When L12 Rh3V is calculated with vdW-DF-C09, the B0 is 285 GPa.
We ran MS0 on BiSbO4 in I41/amd and found that its enthalpy of formation is -1.25 eV atom⁻¹.
We ran WC on strontium nickel oxide (SrNi3O4) in #65 (on the lattice of SrCu3O4) and found that its net magnetization is 0.28 μ_B/atom.
When sodium gold zirconium telluride (NaAu3ZrTe4) in #111 (-3.6% biaxial strain in the (100) plane) is calculated with r²SCAN, the ΔE vs. the undeformed cell is 15.67 meV/atom and the average in-plane stress (tensile positive) is -2.322 GPa.
When BeZn4Te5 in I-4 (on the lattice of BeCd4Te5) is calculated with LDA, the calculated E_gap is 0.81 eV.
When C8H28F6N2O4V2 in #2 (at 0.5 GPa) is calculated with PET-OMat-S+D3(BJ) (machine-learned potential) (remark: without LO-TO splitting), the highest optical phonon frequency at Γ is 3182 cm⁻¹.
When the La-Rh-Cd compound La2Rh3Cd in #166 is calculated with GGA-PBEsol, the DOS within ~0.2 eV of EF is 0.624 states/eV per atom, the isotropic shear modulus μ (Hill approximation) is 36.13 GPa, the Hill Young's modulus EH is 98.61 GPa, the elastic stiffness constant C11 is 173.9 GPa, the elastic stiffness constant C12 is 67.21 GPa and the elastic stiffness constant C13 is 105.7 GPa.
When Mg3Sn2ZnO6 in P4mm (at 3 GPa) is calculated with DD-r²SCANH, the calculated E_gap is 3.09 eV.
When KLuTe2 in P63/mmc is calculated with r²SCAN, the average volume per atom is 34.6 Å^3/atom.
When the Fe-Ni-Cu compound Fe2Ni3Cu in #123 is calculated with r²SCAN, the DOS within ~0.2 eV of EF is 0.616 states/eV per atom, the DOS spin polarization near EF is -57.07 % and the maximum local spin moment is 2.869 Bohr magnetons.
When NbSe2 in Pa-3 is calculated with LDA, the average volume per atom is 20.9 Å^3/atom. Experiment gives NbSe2 (P-6m2) a volume of 22.24 Å³/atom (diffraction).
When indium tin oxide (InSnO3) in #162 is calculated with PBEsol+D3, the direction-averaged hole mass mh (harmonic mean) is 0.803 m₀.
We ran r²SCAN on Fe3In4 in C2/m and found that its DOS within ~0.4 eV of EF is 0.572 states/eV per atom and its maximum local spin moment is 2.558 Bohr magnetons.
When HfCo4Al5 in P4/mmm is calculated with MACE-MPA-0 (machine-learned potential) (remark: without LO-TO splitting), the highest optical phonon frequency at Γ is 369 cm⁻¹.
We ran GGA-PBEsol on WCrNi in Imma and found that its calculated E_gap is 0.00 eV.
When the Sc-Nb-Ru compound ScNbRu in #47 is calculated with LDA, the calculated E_gap is 0.00 eV.
We ran GGA-PBEsol on ordered PtSSe0.5Te0.5 in #11 (remark: doubtful) and found that its unit cell dimension a is 5.013 Å.
We ran SOGGA on potassium sodium uranium fluoride (K2NaUF6) in #225 (remark: doubtful) and found that its DOS within ~0.2 eV of EF is 0.931 states/eV per atom and its DOS spin polarization near EF is 94.09 %.
When ordered Hg0.4Cd0.6Se in #160 is calculated with SCAN+rVV10 (remark: doubtful: it includes the strain energy of another functional's geometry), the enthalpy of formation is -0.47 eV atom⁻¹.
When the Ta-Mo compound Ta5Mo in #65 is calculated with LDA, the calculated E_gap is 0.00 eV.
When the Co-Al compound Co5Al7 in #38 (+1.5% shear strain between [100] and [010]) is calculated with HISS, the calculated E_gap is 0.00 eV.
We ran GAM on RhMn3Ag2 in Pm and found that its net magnetization is 0.66 μ_B/atom.
We ran MS-PBEl on the Y-Cd-Ga compound YCd2Ga2 in #139 (remark: doubtful: it includes the strain energy of another functional's geometry) and found that its enthalpy of formation is -0.27 eV atom⁻¹.
When the Ca-Mg-Ag-Al compound CaMgAg2Al2 in #164 is calculated with GGA-PBEsol, the DOS within ~0.2 eV of EF is 0.425 states/eV per atom.
We ran GGA-PBEsol on the Ba-Sn compound BaSn6 in #63 and found that its enthalpy of formation is -0.24 eV atom⁻¹.
We ran r²SCAN on the Ag-Au-Pd-Sn compound AgAu4PdSn2 in #6 (Pm order with 56% unlike pairs) and found that its average volume per atom is 18.6 Å^3/atom.
When GaNiO6Si2 in #146 is calculated with PBEsol+DMFT, the largest local d moment surviving at long times in the paramagnet is 0.973 Bohr magnetons and the largest equal-time local magnetic moment of any d shell is 1.013 Bohr magnetons.
When Ni6BBi2 in Fm-3m (-0.5% uniaxial strain along [110]) is calculated with r²SCAN, the average volume per atom is 13.0 Å^3/atom.
We ran HSE06 on calcium niobium titanium oxide (Ca3Nb2TiO9) in #164 and found that its enthalpy of formation is -2.93 eV atom⁻¹.
We ran v2-sregTM on the Fe-Ru-Rh compound FeRu2Rh in #119 (remark: not the ground state) and found that its net magnetization is 0.58 μ_B/atom.
When ordered Hf0.75Ti0.25RhSi in #9 is calculated with HSE06 (remark: doubtful: it includes the strain energy of another functional's geometry), the energy relative to the Pm ordering is 1.686 meV/atom.
We ran HSE06 on ordered Hf0.25Ti0.75O2 in #21 and found that its calculated E_gap is 3.73 eV.